Calculated properties

LDA gives Sb2Se2Te (R-3m) a VRH shear modulus G of 29.86 GPa, a Hill-averaged Young's modulus of 74.11 GPa, a C11 of 96.12 GPa, a C12 of 28.24 GPa, a C13 of 32.02 GPa and a C33 of 60.74 GPa.
PET-OMat-S (machine-learned potential) predicts that AlCu₂Ni (P2/m, No. 10) has a VRH shear modulus G of 52.87 GPa, a Hill-averaged Young's modulus of 141.9 GPa, a VRH Poisson's ratio of 0.342, a vL (polycrystal) of 5.471 km/s, an isotropic aggregate VS of 2.684 km/s and a Debye characteristic temperature from elastic data of 391.6 K.
PBE predicts that 3C-aluminum nitride has a VRH shear modulus G of 121.0 GPa, a Hill-averaged Young's modulus of 300.1 GPa, a C11 of 281.3 GPa, a C12 of 148.1 GPa and a C44 of 180.3 GPa. As measured, AlN (P63mc) has a shear modulus of 137 GPa (ceramic, 298 K) and a Young's modulus of 320 GPa (ceramic).
SevenNet-l3i5 (machine-learned potential) predicts that Sn₄CuAu₂Co (P2/m, No. 10) has a VRH shear modulus G of 20.41 GPa, a Hill-averaged Young's modulus of 56.55 GPa, a VRH Poisson's ratio of 0.385, a vL (polycrystal) of 3.314 km/s, an isotropic aggregate VS of 1.432 km/s and a Debye characteristic temperature from elastic data of 175.5 K.
PET-OMat-S (machine-learned potential) gives HgCdSeTe (Pmm2, No. 25) a VRH shear modulus G of 13.65 GPa, a Hill-averaged Young's modulus of 36.52 GPa, a VRH Poisson's ratio of 0.338, a vL (polycrystal) of 2.940 km/s, an isotropic aggregate VS of 1.455 km/s and a Debye characteristic temperature from elastic data of 150.9 K.
r2SCAN+rVV10 predicts that RuFe (Pm3̄m, No. 221) (remark: doubtful) has a VRH shear modulus G of 106.7 GPa, a Hill-averaged Young's modulus of 278.2 GPa, a C11 of 339.4 GPa, a C12 of 185.1 GPa, a C44 of 132.6 GPa and a VRH Poisson's ratio of 0.304.
PET-MAD-S 1.6 (machine-learned potential) predicts that stishovite (silica) has a VRH shear modulus G of 221.7 GPa, a Hill-averaged Young's modulus of 529.6 GPa, a C11 of 425.7 GPa, a C12 of 176.1 GPa, a C13 of 186.7 GPa and a C33 of 723.1 GPa. Measurements on it find a shear modulus of 220 GPa (stishovite, 298 K, Voigt-Reuss-Hill average), a Young's modulus of 536.2 GPa (single crystal, Hill average of measured single-crystal constants), a C11 of 453 GPa (stishovite (rutile structure), 298 K), a C12 of 211 GPa (stishovite (rutile structure), 298 K), a C13 of 203 GPa (stishovite (rutile structure), 298 K) and a C33 of 776 GPa (stishovite (rutile structure), 298 K).
PET-OMat-S (machine-learned potential) gives VTaHfN₃ (P3m1, No. 156) a VRH shear modulus G of 108.4 GPa, a Hill-averaged Young's modulus of 285.3 GPa, a C11 of 384.1 GPa, a C12 of 163.9 GPa, a C13 of 218.8 GPa and a C33 of 356.0 GPa.